Simulation summary

Ni2VGa (Fm-3m) / B3LYP / magnetization M 0.07 μ_B/atom
barium ruthenium oxide (Ba4Ru3O10) (Cmce, No. 64) / r²SCAN+rVV10 (remark: in its own antiferromagnetic order) / magnetization M 0.00 μ_B/atom
γ-Ni31Si12 / MS2 / magnetization M 0.00 μ_B/atom
tetragonal CsPb2Br5 (I4/mcm) / B3LYP / isotropic shear modulus 4.84 GPa / E_iso 12.2 GPa / isotropic Poisson's ratio 0.262 / second-order elastic constant C11 16.4 GPa / second-order elastic constant C12 11.6 GPa / second-order elastic constant C13 3.7 GPa
NaClO3 (P213) / BEEF-vdW / average volume per atom 15.2 Å^3/atom [experiment: volume = 14.12 Å³/atom (diffraction)]
tetragonal CsAuBr3 perovskite (I4/mmm), on the r2SCAN+rVV10 structure / mBJ / calculated band-gap energy 0.32 eV [experiment: optical gap = 1.6 eV (distorted perovskite, optical reflectivity)]
Fe2Ge3 (P-4c2) / revTPSS / E_form -0.20 eV atom⁻¹
cubic barium zirconate / r²SCAN+rVV10 / lattice parameter a 4.193 Å [experiment: a = 4.19 Å]
Ni3Sn-type LaAl3 (P63/mmc) / r²SCAN0 / lattice parameter a 6.636 Å / c 4.669 Å [experiment: a = 6.667, c = 4.616 Å (Ni3Sn type, X-ray powder diffraction)]
A15 Ti3Ir (Pm-3n, No. 223) / optB88-vdW / E_form -0.61 eV atom⁻¹
B1 barium sulfide / r²SCAN+D3 / average volume per atom 32.7 Å^3/atom [experiment: volume = 32.58 Å³/atom (diffraction)]
γ-CuI (F-43m) / hybrid DFT (HSE06) / calculated smallest valence-to-conduction band separation at the same k-point 2.60 eV [experiment: band gap = 3.0 eV]